As measured, InSb (F-43m) has a volume of 33.85 Å³/atom (diffraction). According to HSE06, indium monoantimonide (InSb) has an average volume per atom of 35.1 Å3/atom. At the r²SCAN level, Mo2SbAs3O12 in Pm, no. 6 shows an average volume per atom of 14.0 Å3/atom. At the r2SCANh level, MgZnS2 in Pna2_1, no. 33 shows an average volume per atom of 21.1 Å3/atom. At the r²SCAN level, Ba3Bi2V3O14 in P-1, no. 2 shows an average volume per atom of 16.5 Å3/atom.